Experimentally, MoSSe (P3m1) has an optical gap of 1.68 eV (film, 1 layer, photoluminescence). At the PBE+D3(BJ) level, MoSSe (P-6m2) shows a calculated band gap of 0.6 eV.
Experimentally, unstrained Si3N4 (P63/m) has an electronic permittivity of 4. At the DFT (PBEsol) level, β-silicon nitride (P6$_{3}$/m) ((0001) in-plane biaxial strain of +1.6%) shows a lowest optical phonon at the zone centre (negative if imaginary) of 183.4 cm⁻¹ and a mean electronic relative permittivity of 4.349.
As measured, Ta2O5 (Amm2) has a band gap of 4.0 eV (powder, diffuse reflectance). According to GW (G0W0 from PBE), Ta$_{2}$O$_{5}$ (tantalum pentoxide) (Cmmm) has a calculated smallest direct gap of 3.985 eV.
Measurements on unstrained ZnTe (F-43m) find a volume of 28.22 Å³/atom (diffraction). At the WC level, ZnTe (zinc telluride) ((001) in-plane biaxial strain of -1.5%) shows a volume of 28 Å³/atom.
At the DFT (PBEsol) level, HfZrVRe3 (P63mc) (+1.5% biaxial strain in the (0001) plane) shows a density of states within about 0.4 eV of the Fermi level of 0.787 states/eV per atom, an energy relative to the unstrained cell of 9.698 meV/atom and a mean in-plane stress, positive in tension of 6.169 GPa.
According to PET-OMat-S (machine-learned potential), GaN (gallium nitride) ([11$\bar{2}$0] axis strained by +1.5%, remaining dimensions unchanged) has a lowest optical phonon at the zone centre (negative if imaginary) of 147.4 cm⁻¹.
At the DFT (PBE) level, GaB$_{2}$N$_{2}$P (P3m1) (at the lattice parameters of AlB$_{2}$N$_{2}$P) shows a hole mass (harmonic mean over directions) of 0.381 m_e.
According to hybrid DFT (HSE06), α-cesium tin bromide has a calculated band gap of 0.9 eV.
At the DFT (PBEsol) level, Zr$_{3}$Si$_{3}$N$_{8}$ (R3) (-4.5% (0001) biaxial strain, out-of-plane dimension fixed) shows a mean electron effective mass of 1.16 m_e.
At the hybrid DFT (HSE06) level, CdMnTe2 (P3m1) (at 1.5 GPa) shows a largest spin moment on one atom of 4.470 μB.
At the DFT (PBE) level, a 2D sheet of BiSbSTe$_{2}$ (remark: doubtful) shows an ionization energy of 6.5 eV.
At the DFT (PBE) level, ZrSi$_{2}$O$_{6}$ (C222) (+3.6% (001) biaxial strain, out-of-plane dimension fixed) shows a mean electron effective mass of 0.82 m_e.
According to DFT (PBE), RuTi (Pm$\bar{3}$m) (at the lattice parameters of RuAl) has a density of states within about 0.2 eV of the Fermi level of 0.255 states/eV per atom and a mean Fermi velocity of 7.645 10⁵ m/s.
At the DFT (PBE) level, magnesite (magnesium carbonate) (R$\bar{3}$c) (under uniaxial strain of +2.4% in the [11$\bar{2}$0] direction) shows an energy relative to the unstrained cell of 3.133 meV/atom and a uniaxial stress, positive in tension of 4.593 GPa.
According to DFT (LDA), GeSi$_{2}$ (P$\bar{3}$m1) (+2% (0001) biaxial strain, out-of-plane dimension fixed) (remark: without LO-TO splitting) has a highest zone-center phonon frequency of 489 cm-1.
At the hybrid DFT (HSE06) level, Sn2SSe (R-3m) (-1% biaxial strain in the (10-10) plane) (remark: doubtful: the step to a band edge, which was taken from another method's bands, may not hold here) shows a calculated band gap of 0.0 eV.